{"compound": "cubic strontium titanium trioxide", "space_group": "#221", "system": "-1.5% isotropic strain within the (111) plane", "method": "r²SCAN", "lattice constant a [Å]": 3.881, "density [g/cm³]": 5.216, "mean distance to the nearest neighbour [Å]": 2.096, "shortest distance from Sr to its first shell of neighbours [Å]": 2.721, "longest distance from Sr to its first shell of neighbours [Å]": 2.767, "strain normal to the (111) plane [%]": 0.958, "lab value": "unstrained SrTiO3 (Pm-3m): density = 5.117 g/cm³ (single crystal); unstrained SrTiO3 (perovskite, Pm-3m): a = 3.905 Å (298 K, cubic or pseudocubic cell)"}
{"compound": "In2SeS", "system": "nanosheet", "method": "SevenNet-l3i5+D3(BJ) (machine-learned potential)", "lowest optical phonon at the zone centre (negative if imaginary) [cm⁻¹]": 28.83}
{"compound": "Na3Hg", "space_group": "Fm-3m", "system": "at 6 GPa", "method": "LDA", "density of states within about 0.2 eV of the Fermi level [states/eV per atom]": 0.377, "mean Fermi velocity [10⁵ m/s]": 8.525}
{"compound": "SnZrPb2O6", "space_group": "#25", "method": "revPBE", "formation energy [eV/atom]": -1.8}
{"compound": "Bi2Cu3Ag3", "space_group": "#25", "system": "-3% isotropic strain within the (001) plane", "method": "vdW-DF-cx", "volume [Å³/atom]": 18}
{"compound": "CoWSi", "space_group": "#38", "system": "-1.6% strain applied along the [010] axis", "method": "GGA-PBE", "density of states within about 0.4 eV of the Fermi level [states/eV per atom]": 0.593, "energy relative to the unstrained cell [meV/atom]": 3.864, "uniaxial stress, positive in tension [GPa]": -6.320}
{"compound": "Ti2ZrHfSi4", "space_group": "#47", "system": "P = 6 GPa", "method": "r²SCAN", "longest distance from Hf to its first shell of neighbours [Å]": 2.874, "change in volume [%]": -4.475}
{"compound": "IrLaSi3", "space_group": "#107", "method": "GGA-PBEsol", "lowest optical phonon at the zone centre (negative if imaginary) [cm⁻¹]": 115.7}
{"compound": "Ta2BaLi2O7", "space_group": "#139", "system": "+0.75% strain applied along the [110] axis", "method": "GGA-PBEsol", "mean electron effective mass [m_e]": 0.42}
{"compound": "rock-salt strontium monosulfide", "space_group": "#225", "system": "P = 4.5 GPa", "method": "LDA", "calculated band gap [eV]": 2.1, "lab value": "SrS (Fm-3m) at ambient pressure: band gap = 4.1 eV (298 K)"}
{"compound": "AgNaSe", "space_group": "#129", "method": "WC", "lowest optical phonon at the zone centre (negative if imaginary) [cm⁻¹]": 55.13}
{"compound": "Sr2CaWO6", "space_group": "Fm-3m", "method": "PET-MAD-S 1.6+D3(BJ) (machine-learned potential)", "volume [Å³/atom]": 14, "lab value": "Sr2CaWO6 (P21/c): volume = 13.84 Å³/atom (293 K, diffraction)"}
{"compound": "TaTiBa2O6", "space_group": "#123", "method": "TPSS", "calculated band gap [eV]": 0.0}
{"compound": "ZrHf2Sr3O9", "space_group": "#123", "method": "r²SCAN", "lattice constant a [Å]": 4.120, "lattice constant c [Å]": 12.36, "density [g/cm³]": 6.765, "mean distance to the nearest neighbour [Å]": 2.226, "shortest distance from Hf to its first shell of neighbours [Å]": 2.049, "longest distance from Hf to its first shell of neighbours [Å]": 2.060}
{"compound": "Mo2NbTa", "space_group": "#35", "method": "GGA-PBEsol", "lowest optical phonon at the zone centre (negative if imaginary) [cm⁻¹]": 97.42}
{"compound": "InGaAsSb", "space_group": "Pmm2", "system": "+3% biaxial strain in the (001) plane", "method": "PET-MAD-S 1.6 (machine-learned potential)", "lowest optical phonon at the zone centre (negative if imaginary) [cm⁻¹]": 59.18}
{"compound": "InGaAsBi", "space_group": "#160", "method": "LDA", "shear modulus (Hill average) [GPa]": 23.93, "Young's modulus (Hill average) [GPa]": 62.19, "elastic constant C11 [GPa]": 88.11, "elastic constant C12 [GPa]": 36.91, "elastic constant C13 [GPa]": 30.16, "elastic constant C33 [GPa]": 94.35}
{"compound": "VAg2MgF7", "space_group": "#74", "method": "r²SCAN", "largest spin moment on one atom [μB]": 1.860}
{"compound": "NbHfO4", "space_group": "#115", "method": "MACE-MPA-0 (machine-learned potential)", "volume [Å³/atom]": 11}
{"compound": "TiZrSr2O6", "space_group": "#87", "system": "+0.5% strain applied along the [001] axis", "method": "r²SCAN", "lowest optical phonon at the zone centre (negative if imaginary) [cm⁻¹]": 18.16, "mean electronic relative permittivity": 4.845, "long-wavelength refractive index (mean over directions)": 2.201, "birefringence (extraordinary less ordinary index)": 0.011}
{"compound": "CdMnSeTe", "space_group": "R3m", "system": "-1% uniaxial strain along [0001]", "method": "PET-OMat-S+D3(BJ) (machine-learned potential)", "remark": "not the ground state", "volume [Å³/atom]": 29}
{"compound": "Ru6LaLuSi4", "space_group": "#191", "system": "P = 1.5 GPa", "method": "revTPSS", "density of states within about 0.4 eV of the Fermi level [states/eV per atom]": 0.801}
{"compound": "zinc tin trioxide", "space_group": "#12", "system": "+1.2% strain applied along the [010] axis", "method": "GGA-PBE", "remark": "doubtful: it includes the strain energy of another functional's geometry", "energy relative to the unstrained cell [meV/atom]": -2.604}
{"compound": "tantalum monoarsenide", "space_group": "#109", "method": "MACE-MPA-0 (machine-learned potential)", "elastic constant C44 [GPa]": 137.7}
{"compound": "Hg3S2Se", "space_group": "#156", "system": "P = 4 GPa", "method": "Stillinger-Weber (force field)", "lowest optical phonon at the zone centre (negative if imaginary) [cm⁻¹]": 41.91}
{"compound": "TaGe", "space_group": "#194", "method": "r²SCAN", "remark": "without LO-TO splitting", "highest zone-center phonon frequency [cm-1]": 286}
{"compound": "Nb3AsP2", "space_group": "#8", "system": "+2.25% isotropic strain within the (001) plane", "method": "GGA-PBE", "density of states within about 0.4 eV of the Fermi level [states/eV per atom]": 0.304, "energy relative to the unstrained cell [meV/atom]": 14.73, "mean in-plane stress, positive in tension [GPa]": 6.427}
{"compound": "Au3Ca3SbPAs", "space_group": "#174", "method": "LDA", "remark": "doubtful: it includes the strain energy of another functional's geometry", "formation energy [eV/atom]": -0.9}
{"compound": "YLaTaNbO8", "space_group": "P2", "method": "mBJ", "calculated band gap [eV]": 4.3}
{"compound": "InSc5N6", "space_group": "#12", "method": "MACE-MPA-0 (machine-learned potential)", "formation energy [eV/atom]": -1.6}
{"compound": "Zr5CN4", "space_group": "#87", "method": "r²SCAN", "remark": "doubtful", "mean distance to the nearest neighbour [Å]": 2.293, "lattice constant a [Å]": 7.301}
{"compound": "cubic zirconium(IV) oxide", "space_group": "#225", "method": "GGA-PBE", "formation energy [eV/atom]": -3.4, "lab value": "ZrO2 (phase not stated): formation enthalpy = -1096.7 kJ/mol, or -3.7889 eV/atom"}